Computed values

When CrB in Cmcm is calculated with GGA-PBE, the lattice constant a is 2.925 Å and the unit-cell parameter b is 7.836 Å. Measurements on it find a = 2.972, b = 7.865, c = 2.93 Å (powder, X-ray diffraction, on the paper's own axes). When W10O29 in P2/m is calculated with vdW-DF2, the total magnetic moment per atom is 0.00 μB per atom. We ran MACE-MPA-0 (a learned potential that was trained on PBE), at its own relaxed structure and not DFT's on C15 HfV2 in Fd-3m and found that its mean atomic volume is 16.1 Å^3/atom. Experimentally, it has a volume of 16.97 Å³/atom (diffraction). We ran rVV10 on AlB2-type MnB2 and found that its P-wave velocity is 9.08 km/s, its vT is 5.42 km/s and its Debye temp. is 895 K. Experiment gives it a Debye temperature of 630 K (calorimetric, low-temperature heat capacity). We ran BLYP on TlAgSe2 in P-31m and found that its formation energy is -0.01 eV/atom. When La2ZrS5 in Pnma is calculated with vdW-DF3-opt2, the formation energy is -2.15 eV/atom. We ran optB86b-vdW on MAX-phase Ti2GeC and found that its formation energy is -0.89 eV/atom. We ran HSEsol on Ba2V2Te2O11 in P21/m and found that its mean atomic volume is 15.8 Å^3/atom. Experiment gives Ba2V2Te2O11 (P21/m) a volume of 16.18 Å³/atom (293 K, diffraction). We ran rev-vdW-DF2 on rocksalt MnO in Fm-3m (remark: without LO-TO splitting) and found that its ω_max(Γ) is 277 cm-1. Measurements on MnO (Fm-3m) find a highest zone-centre phonon of 267.8 cm⁻¹ (rock salt, paramagnetic, single crystal, 300 K, inelastic neutron scattering). We ran BEEF-vdW on PbBi2S4 in Pnma (remark: it relaxed far from the starting structure) and found that its polycrystalline shear modulus G is 15.4 GPa, its isotropic Young's modulus is 39.4 GPa, its aggregate Poisson's ratio is 0.281, its elastic stiffness coefficient c11 is 40.3 GPa, its elastic stiffness coefficient c12 is 15.5 GPa and its elastic stiffness coefficient c13 is 5.5 GPa. When EuMg2Sb2 in P-3m1 is calculated with r2SCANh, the lattice constant a is 4.700 Å and the length of lattice vector c is 7.753 Å. When it is measured, a = 4.653, c = 7.667 Å (trigonal CaAl2Si2-type, single crystal, 6.6 K, single-crystal neutron diffraction). We ran G₀W₀@r2SCAN, plus r2SCAN's shift by spin-orbit coupling on Cs2CdGe3Se8 in P212121 (on the r2SCAN+rVV10 structure) and found that its theoretical bandgap energy is 2.85 eV. When Cs2CdGe3Se8 (P212121) is measured, the band gap is 2.49 eV (orthorhombic). We ran vdW-DF3-opt2 on Rb2Cu2TiS4 in P42/mcm and found that its formation energy is -1.14 eV/atom. We ran HSEsol on GdRh in Pm-3m and found that its Debye temp. is 221 K. Experiment gives it a Debye temperature of 198 K (CsCl type, polycrystal, calorimetric, heat pulse calorimetry). We ran MACE-MPA-0 (a learned potential that was trained on PBE), at its own relaxed structure and not DFT's on Mg2Si in Fm-3m and found that its formation energy is -0.11 eV/atom. In the lab, it shows a formation enthalpy of -67 kJ/mol. We ran PBE0 on pyrite-type MnS2 and found that its Mn spin moment is 4.43 μB. Measurements on MnS2 (Pa-3) find an ordered moment of 5 μB (for Mn, 4.2 K). We ran BEEF-vdW on rocksalt MgS and found that its lattice constant a is 5.249 Å. In the lab, it shows a = 5.2 Å (cubic, 298 K). We ran HSEsol on YAuGe in P63mc and found that its Debye temp. is 302 K. When it is measured, the Debye temperature is 289 K (calorimetric, T^3 term of the low-temperature specific heat). We ran LDA on tetragonal CsAuCl3 perovskite and found that its mean atomic volume is 26.8 Å^3/atom. Measurements on it find a volume of 30.49 Å³/atom (diffraction). When Heusler Co2TiSn in Fm-3m is calculated with r2SCAN+D3, the lattice constant a is 6.023 Å. In experiments on it, a = 6.076 Å. We ran PET-OMATPES (a learned potential that was trained on r2SCAN), at its own relaxed structure and not DFT's on L12 FePt3 and found that its mean atomic volume is 14.7 Å^3/atom. Experiment gives it a volume of 14.42 Å³/atom (diffraction). When LaRu4Sb12 in Im-3 is calculated with r²SCAN, the elastic stiffness coefficient c33 is 206 GPa, the elastic stiffness coefficient c44 is 45.1 GPa and the elastic stiffness coefficient c66 is 45.1 GPa. When Cr2N in P-31m is calculated with r2SCAN+D4 (remark: in its own antiferromagnetic order), the total magnetic moment per atom is 0.00 μB per atom. We ran HSE06, corrected for spin-orbit coupling on tetragonal TlSe and found that its formation energy is -0.29 eV/atom. In experiments on TlSe (I4/mcm), the formation enthalpy is -14.57 kcal/mol (298 K). When beta-Ti3Au in Pm-3n is calculated with r2SCAN+rVV10, corrected for spin-orbit coupling, the formation energy is -0.43 eV/atom. We ran GGA-PBE on Hf2InC MAX phase and found that its formation energy is -0.70 eV/atom. We ran r2SCAN+D3 on orthorhombic LaScO3 in Pnma and found that its formation energy is -3.88 eV/atom. We ran rev-vdW-DF2 on HfRh3 in Pm-3m and found that its mean atomic volume is 15.0 Å^3/atom. Experiment gives HfRh3 (Pm-3m) a volume of 14.96 Å³/atom (diffraction). We ran optB86b-vdW on alpha-Ta5Si3 in I4/mcm and found that its lattice constant a is 6.532 Å and its length of lattice vector c is 11.875 Å. When Ta5Si3 (I4/mcm) is measured, a = 9.82 Å (T1, tetragonal). We ran BLYP on hexagonal YSi2 and found that its mean atomic volume is 20.4 Å^3/atom. Measurements on YSi2 (P6/mmm) find a volume of 17.71 Å³/atom (diffraction). We ran rev-vdW-DF2 on CeMoO4Cl in Pc and found that its lattice constant a is 9.635 Å, its unit-cell parameter b is 5.866 Å, its length of lattice vector c is 7.583 Å and its crystallographic angle β is 90.13 deg. We ran PBE0, Reuss's bound, as under hydrostatic pressure on AgAuTe4 in P2/c and found that its incompressibility is 27 GPa. In experiments on it, the bulk modulus is 41.1 GPa (low-pressure monoclinic P2/c, single crystal, 300 K, high-pressure XRD).